Within G0W0 from r2SCAN (with r2SCAN's spin-orbit coupling added), Sr5Bi2O2 in Pbam is found to have a calculated minimum direct band gap (G0W0+SOC) of 1.54 eV and a calculated minimum direct gap minus fundamental gap from G0W0 with spin-orbit coupling of 0.00 eV.
Within r2SCAN+rVV10, a (02-21) slab of Pt$_{3}$Te$_{8}$ in R-3 is found to have a surface energy σ of 0.52 J/m2.
LiP3H2 in Cc was studied in HSEsol, where its calculated minimum direct band gap equals 2.71 eV, its crystallographic density D$_{x}$ equals 1.72 g/cm^3 and its signed distance to the hull of all other phases (positive above) equals 33 meV per atom.
H$_{i}$ in Al$_{2}$SbAs in P6$_{3}$mc was studied in r2SCAN+rVV10, against HSE06's band edges, where its donor CTL below the CB minimum equals 0.87 eV, its E$_{A}$ − E$_{V}$ equals 0.23 eV, its depth of the deepest CTL from the closest band edge equals 0.23 eV and its ΔE$_{form}$(H_i, q = +1) at the VBM equals 1.61 eV.
A (112) slab of NiLaGe$_{3}$ in I4mm (without spin polarization) was studied in r2SCAN, where its surface energy σ equals 0.92 J/m2.
Mg4Fe8SiO4(SO4)7F8 in P1 was studied in r2SCANh, where its r2SCANh band gap equals 0.33 eV.
Within r2SCAN, a (0001) slab of PtLiSb$_{2}$ in P-3m1 (another termination) is found to have a surface energy σ of 0.52 J/m2.
Within HSE06, BeBaTe$_{2}$ in I-42d is found to have a calculated energy band gap of 1.71 eV.
Within r2SCAN, a (0001) slab of Re$_{3}$W$_{3}$V$_{2}$Zr$_{4}$ in R-3m is found to have a surface energy σ of 3.04 J/m2.
LaV3O9 in C2221 was studied in r2SCAN, where its crystallographic density D$_{x}$ equals 3.44 g/cm^3, its signed distance to the hull of all other phases (positive above) equals 34 meV per atom and its cohesive energy E$_{c}$ equals 6.16 eV per atom.
NiMg$_{2}$Sc in Cmcm was studied in r2SCAN, where its crystallographic density D$_{x}$ equals 3.24 g/cm^3, its signed distance to the hull of all other phases (positive above) equals 0 meV per atom, its cohesive energy E$_{c}$ equals 3.27 eV per atom and its Fermi-level density of states equals 0.47 per eV per atom.
Within r2SCAN, KCa2La2Fe2TiSbO12 in P21 is found to have a site magnetic moment (max.) of 3.38 μ_B, a spontaneous magnetization of 0.00 T and an energy gain of the FM state over the most stable alternative spin configuration of -84 meV per magnetic atom.
Within r2SCAN, CsZr9Se12 in P-62m is found to have a magnetic moment per atom of 0.00 μ_B/atom.
L12 YPd3 in Pm-3m was studied in r2SCAN, where its formation enthalpy equals -0.88 eV per atom. In the lab, YPd3 (Pm-3m) shows a formation enthalpy of -316 kJ/mol (direct synthesis calorimetry).
Within r2SCAN, Nb$_{7}$TiN$_{12}$ in Pm is found to have a bulk modulus B of 322 GPa.
Within r2SCAN+rVV10, a neutral Te vacancy in LaInTe2 in R-3m is found to have a total magnetic moment change ΔM upon vacancy formation of 0.00 μ_B.
Al5Ta24Se49 in Pm was studied in r2SCAN+D4, where its mean atomic volume equals 24.0 A^3/atom.
Within r2SCAN, a (210) slab of GaRa$_{3}$N$_{3}$ in P4/mmm is found to have a surface energy σ of 0.40 J/m2.
A (001) slab of Ga$_{7}$InMg$_{4}$Te$_{16}$ in P-4 was studied in r2SCAN, where its surface energy σ equals 0.52 J/m2.
MoLiO$_{3}$ in R3c was studied in r2SCAN, where its bulk modulus B equals 142 GPa.
The (001) surface of ZrPt5Al in P4/mmm was studied in r2SCAN, where its work function equals 4.58 eV.
rhodium monosilicide in P6$_{3}$/mmc was studied in r2SCAN, where its formation enthalpy equals -0.66 eV per atom. When RhSi (P213) is measured, the formation enthalpy is -122.17 kJ/mol.
A (001) slab of Sn$_{2}$BaO$_{5}$ in P-1 was studied in G0W0 from r2SCAN, with the vacuum from r2SCAN, where its G0W0 ionization potential equals 5.48 eV and its G0W0 electron affinity equals 0.60 eV.
Within r2SCAN, K2HfO2(O2) in C2/c is found to have a self-trapping energy of the hole polaron of 1.56 eV, a separation between the STH level and the top of the valence band of 3.20 eV and a depth of the self-trapped hole level on O of 3.20 eV.